1. In2Al3As5 (indium aluminum arsenide) (I-4m2, no. 119), (100) slab, 6.2 Å film: PBEsol electron affinity χ 4.97 eV
2. InGaSe2 (P-3m1), sheet, 2 layers: revPBE+D3(BJ) electron affinity χ 3.99 eV
3. WMoS3Te, isolated sheet: r²SCAN (remark: doubtful) electron affinity χ 4.46 eV
4. CuPt-ordered In2AsSb(11-20) slab, 8.9 Å film: PBE electron affinity χ 3.95 eV
5. PtS2 (platinum(IV) sulfide), isolated sheet: LAK electron affinity χ 4.60 eV
6. Li4NF(001) slab (I41/a, no. 88), 9.8 Å film: LAK electron affinity χ 1.63 eV
7. rock-salt lead(II) telluride(001) slab (Fm-3m, no. 225), 9.7 Å film: PBE electron affinity χ 3.81 eV; vs measured: PbTe (cubic, Fm-3m): electron affinity = 4.6 eV (298 K)
8. AlAs (aluminium arsenide), film, in (110) orientation,, about 12 Å thick, with Sb for the outermost As: LDA electron affinity χ 4.30 eV
9. BiInSe3 (bismuth indium selenide), isolated sheet: PBE electron affinity χ 5.10 eV
10. InGaSb2 (indium gallium antimonide) (P3m1, no. 156), (11-20) slab, 4.5 Å film: LDA electron affinity χ 3.77 eV
11. Ge2SSe (P21/m, no. 11), isolated sheet, 2 layers: LDA electron affinity χ 3.74 eV
12. SnBiSbTe4 (R3m, no. 160), isolated sheet, 2 layers: LDA (remark: doubtful) electron affinity χ 4.52 eV
13. cubic zinc(II) sulfide(110) slab, 9.6 Å film: revPBE+D3 electron affinity χ 3.56 eV; vs measured: electron affinity = 3.8 eV ((110) face, photoemission ionisation energy minus band gap)
14. ZrTiO4 (zirconium titanate) (I41/a, no. 88), (001) slab, 7.8 Å film: PBEsol electron affinity χ 4.33 eV
15. PbSnO2 (lead tin oxide) (R3m, no. 160), (11-20) slab, 7.6 Å film: r²SCAN electron affinity χ 3.20 eV
16. Li4CdP2 (lithium cadmium phosphide) (R-3m, no. 166), (11-20) slab, 6.6 Å film: HSE06@PBE electron affinity χ 3.16 eV
17. t-hafnium dioxide(100) slab, 10.7 Å film: PBE0@PBE electron affinity χ 1.00 eV; vs measured: HfO2 (phase not stated): electron affinity = 2.7 eV
18. MoSeTe (P3m1, no. 156), isolated sheet, 1 layer: PW91 (remark: doubtful) electron affinity χ 4.07 eV
19. MgZnSe2 (magnesium zinc selenide) (R3m, no. 160), (11-20) slab, 4.1 Å film: RPBE electron affinity χ 3.16 eV
20. Al3P2As(11-20) slab (P3m1, no. 156), 9.8 Å film: LDA electron affinity χ 4.90 eV
21. SiGe(001) slab (C2/m, no. 12), 13.4 Å film, hydrogen-capped: PBEsol electron affinity χ 3.80 eV
22. cubic rubidium tetrahydroborate(001) slab (F-43m, no. 216), 13.9 Å film: PBE electron affinity χ 0.92 eV
23. Mn2HgS3 (Imm2), (100) surface, 8.1 Å film: revPBE electron affinity χ 4.09 eV
24. MgSiO3 (magnesium metasilicate) (C2/m, no. 12), (100) slab, 6.3 Å film: PBE electron affinity χ 2.90 eV
25. Na2LiF3 (sodium lithium fluoride) (P-3m1, no. 164), (10-10) slab, 5.5 Å film: PBE electron affinity χ 1.79 eV
26. alpha-MoO3 (Pnma), sheet, 1 layer: PBE electron affinity χ 6.82 eV; vs measured: MoO3 (Pnma): electron affinity = 6.4 eV
27. In3GaS4 (indium gallium sulfide), isolated sheet: PBE (remark: doubtful) electron affinity χ 4.27 eV
28. In2Ga3As5 (indium gallium arsenide) (I-4m2, no. 119), (100) slab, 8.2 Å film: r²SCAN electron affinity χ 3.92 eV
29. InGaSeTe (R3m, no. 160), isolated sheet, 3 layers: HSE06@PBE (remark: doubtful) electron affinity χ 4.52 eV
30. Na2TaNbO6 (sodium tantalum niobium oxide) (R-3, no. 148), (11-20) slab, 5.5 Å film: PBE electron affinity χ 2.54 eV
31. Si5C3Ge2 (C2), (100) surface, 11.4 Å film: r²SCAN electron affinity χ 4.28 eV
32. orthorhombic perovskite magnesium metagermanate(100) slab, 7.7 Å film: HSE06@PBE electron affinity χ 4.19 eV